compound & space group & case & lab value & functional & remark & result \\
\hline
HfSn$_{3}$S$_{4}$Se$_{4}$ & Cm & freestanding sheet, 1-layer-thick film & - & HSE06+D3 & - & EA 5.60 eV \\
Li9BiSb2 & Immm & (001) surface, 6.9 Å film & - & GW (G₀W₀@r²SCAN) & - & computed lowest direct bandgap 1.504 eV \\
Zr$_{2}$Co$_{2}$Al & Immm & - & - & r²SCAN & - & density of states within about 0.2 eV of the Fermi energy 0.857 states/eV per atom \\
LiRuPb$_{2}$O$_{6}$ & P2$_{1}$/c & chlorine dopant on an oxygen site (Cl$_\text{O}$) (site 3 of 3), substituted fraction x = 1/24 & - & MACE-MPA-0 (machine-learned potential) & - & substitutional energy 0.65 eV \\
PtAuAgZn & P4mm & (110) surface, 4.1 Å film & - & HSE06 & doubtful: it includes the strain energy of another functional's geometry & surface energy per unit area 1.22 J/m^2 \\
Co$_{4}$Ni$_{3}$Pt$_{2}$Cu & Cm & - & - & PBEsol & - & crystallographic density D$_{x}$ 12.37 g/cc; average nearest-neighbor distance 2.452 Å; lattice parameter a 15.48 Å; cell length b 2.589 Å; unit cell dimension c 5.999 Å; cell angle beta (conventional cell) 104.8 ° \\
Pb3GeSe6 & Pm & - & - & rev-vdW-DF2 & - & average distance d$_{avg}$ from Ge to the 6 nearest atoms 2.724 Å; average distance d$_{avg}$ from Pb to the 6 nearest atoms 3.077 Å \\
TaMo$_{3}$(1 0 0) surface & C2/m & t$_{film}$ = 7.9 Å & - & vdW-DF3-opt2 & - & work function 4.33 eV \\
Ag3PS4 & Pmn21 & Bi substituting for S (site 2 of 3), 1 in 16 & - & r²SCAN+rVV10 & - & substitutional energy 2.31 eV \\
cubic Laves phase PuPt$_{2}$ & - & - & a = 7.633 Å (diffraction) & PBEsol & - & lattice parameter a 7.601 Å \\
β-Al$_{2}$TiO$_{5}$ & - & zinc dopant on a titanium site (Zn$_\text{Ti}$), substituted fraction x = 1/6 & - & r²SCAN & doubtful: the moment doesn't fit the electron count, so bands are partly filled on this k-mesh & computed widest band gap in the vicinity of the Fermi level 2.930 eV; computed HOMO-LUMO gap 0.000 eV \\
Pb$_{5}$SnSe$_{5}$S & Pm & - & - & HSE06 & - & average distance d$_{avg}$ from S to the 6 nearest atoms 3.017 Å; average distance d$_{avg}$ from Se to the 6 nearest atoms 3.073 Å \\
HfTiVSe6 & Cm & - & - & HISS & - & net spin moment 0.17 μB per atom \\
MoRh4 & I4/m & (110) surface, 12.8 Å film & - & rev-vdW-DF2 & - & density of states within about 0.2 eV of the Fermi energy 1.203 states/eV per atom \\
Mo$_{3}$VS$_{3}$Te$_{5}$ & P1 & - & - & optB88-vdW & - & density of states within about 0.4 eV of the Fermi energy 0.334 states/eV per atom \\
Hf$_{2}$TiC$_{2}$ & C2/m & - & - & vdW-DF3-opt1 & - & density of states within about 0.2 eV of the Fermi energy 0.384 states/eV per atom \\
IrCu$_{3}$Al$_{6}$(11-20) surface & P3m1 & t$_{film}$ = 8.3 Å & - & LDA & - & work function 4.63 eV \\
Co$_{3}$Cu$_{2}$ & Cm & - & - & PBEsol & - & density of states within about 0.4 eV of the Fermi energy 1.019 states/eV per atom; spin polarization near the Fermi level -61.45 %; highest spin moment of any atom 1.613 μ_B \\
La$_{3}$Ir$_{8}$In & R3m & - & - & MS-B86bl & - & density of states within about 0.4 eV of the Fermi energy 0.963 states/eV per atom \\
TaNbN & P-3m1 & neutral hydrogen interstitial defect (H$_\text{i}$), calculated in a cell of 24 atoms & - & r²SCAN & - & density of states within about 0.4 eV of the Fermi energy 0.419 states/eV per atom \\
NbV$_{2}$ & Fd-3m & neutral hydrogen interstitial defect (H$_\text{i}$), calculated in a cell of 24 atoms & - & rev-vdW-DF2 & - & density of states within about 0.4 eV of the Fermi energy 1.152 states/eV per atom \\
TaNb$_{5}$V$_{2}$C$_{4}$ & Pm & neutral tantalum on the niobium site (Ta$_\text{Nb}$) (site 1 of 5), calculated in a cell of 24 atoms & - & HSE03 & - & density of states within about 0.4 eV of the Fermi energy 0.325 states/eV per atom \\
HfNbAg & P4/nmm & (100) surface, 6.8 Å film & - & r²SCAN+SOC & - & density of states within about 0.2 eV of the Fermi energy 1.023 states/eV per atom \\
MgLaCuP2 & P3m1 & - & - & mBEEF & doubtful: it includes the strain energy of another functional's geometry & formation enthalpy -1.02 eV atom⁻¹ \\